formula  symmetry  case  expt.  method  remark  result
MgAgAs-type ScAuSn  -  -  -  LAK  -  calculated band gap 0.40 eV
TiS  P-6m2  (11-20)-oriented surface, 9.8 Å slab  -  BLYP  -  density of states within about 0.2 eV of the Fermi level 0.816 states/eV per atom
CdZnSSe  P3m1  Te substituting for S, 1 in 9  Cd0.5Zn0.5S0.5Se0.5 (wurtzite, P63mc): band gap 2.43 eV (film, 300 K, optical transmission)  PBEsol  -  calculated widest gap near the Fermi level 0.638 eV; calculated gap between filled and empty levels 0.638 eV
pyrophanite (MnTiO3)  R-3  neutral Ti vacancy, 40-atom cell  -  PBEsol  -  mean outward shift of the defect site's first shell of neighbours 0.240 Å; largest shift of a host atom 0.309 Å
WRuSi  P31m  neutral vacancy on the W sublattice, supercell of 27 atoms  -  r2SCAN  doubtful: the average over energy may be far from the value at the Fermi level itself, and can even change the other way  density of states within about 0.4 eV of the Fermi level 0.741 states/eV per atom
ordered SrHf0.25Zr0.25Ti0.5O3  Pmm2  -  -  PBEsol  -  volume 13.1 Å³ per atom
rhombohedral CsGeBr3  R3m  Al substituting for Ge, 1 in 7  -  PBE  doubtful: it includes the strain energy of another functional's geometry  substitution energy -0.17 eV
ordered Ga0.25Al0.75Sb0.25As0.75  Amm2  -  -  PET-OMat-S (machine-learned potential)  -  shear modulus (Hill average) 35.26 GPa; Young's modulus (Hill average) 88.05 GPa; highest zone-centre vibration of the computed cell 357.1 cm⁻¹; energy of mixing from GaAl3As4 and GaAl3Sb4 in the Amm2 structure 35.55 meV/atom; Poisson's ratio (Hill average) 0.248; Vickers hardness (empirical estimate) 5.325 GPa
AuCuSn2  P-3m1  (11-20) surface, 8.5 Å film  -  optB86b-vdW  doubtful: it includes the strain energy of another functional's geometry  surface energy 0.92 J/m²
wolframite-type ScTaO4  P2/c  (001) surface, 7.7 Å film  -  PBE  -  ionization potential 6.49 eV
MoGeSi  C2/m  -  -  PBEsol  -  lowest optical phonon at the zone centre (negative if imaginary) 162.8 cm⁻¹
ordered Ga0.5Al0.5As  -  (11-20) thin film, thickness ≈ 8 Å, indexed as {110} in the underlying cubic cell  -  PBE  -  ionization potential 5.12 eV
Nb3Co8  C2/m  -  -  r2SCAN  doubtful: it includes the strain energy of another functional's geometry  energy of formation 0.02 eV per atom
2H graphite (C)  -  neutral monovacancy (site 1 of 2), supercell of 36 atoms  -  optB88-vdW  doubtful: the moment doesn't fit the electron count, so bands are partly filled on this k-mesh  calculated gap between filled and empty levels 0.000 eV
GeSi3  P3m1  (11-20) surface, 5.8 Å film, hydrogen-capped  -  PBEsol  -  ionization potential 5.12 eV
Sr2TiReO6  Fm-3m  -  -  PBEsol  -  density of states within about 0.4 eV of the Fermi level 0.363 states/eV per atom; spin polarisation near the Fermi level 15.13 %; largest spin moment on one atom 0.938 μB
CSi7  Cm  (010)-oriented surface, 3.6 Å slab  -  PW91  -  electron affinity 4.31 eV
Ta6SnPb  Pm-3  neutral Ta on the Sn site, supercell of 32 atoms  -  PBEsol  doubtful: the average over energy may be far from the value at the Fermi level itself, and can even change the other way  density of states within about 0.4 eV of the Fermi level 0.851 states/eV per atom
ScBC  P63/mmc  (11-20) surface, 8.7 Å film  -  PBEsol  -  surface energy 2.57 J/m²
Sb6STe8  C2/m  sheet, 2 layers  -  LDA  -  ionization potential 4.84 eV
MnCoAs  Pmm2  -  -  LDA  -  calculated band gap 0.00 eV
HfGeO4  P2/c  -  -  PBEsol  -  shear modulus (Hill average) 56.75 GPa; Young's modulus (Hill average) 154.3 GPa; highest zone-centre vibration of the computed cell 840.1 cm⁻¹; Poisson's ratio (Hill average) 0.360; longitudinal speed of sound in a polycrystal 5.997 km/s; transverse speed of sound in a polycrystal 2.807 km/s
Mg2SnSiN4  Pc  -  -  PBEsol  -  hole mass (harmonic mean over directions) 1.142 m_e; shear modulus (Hill average) 78.56 GPa; Young's modulus (Hill average) 200.6 GPa; highest zone-centre vibration of the computed cell 822.3 cm⁻¹
Te-I  -  neutral H at an interstitial site, 27-atom host supercell, chemical potentials taken from the elemental phases  -  rev-vdW-DF2  doubtful: it includes the strain energy of another functional's geometry  defect formation energy 0.95 eV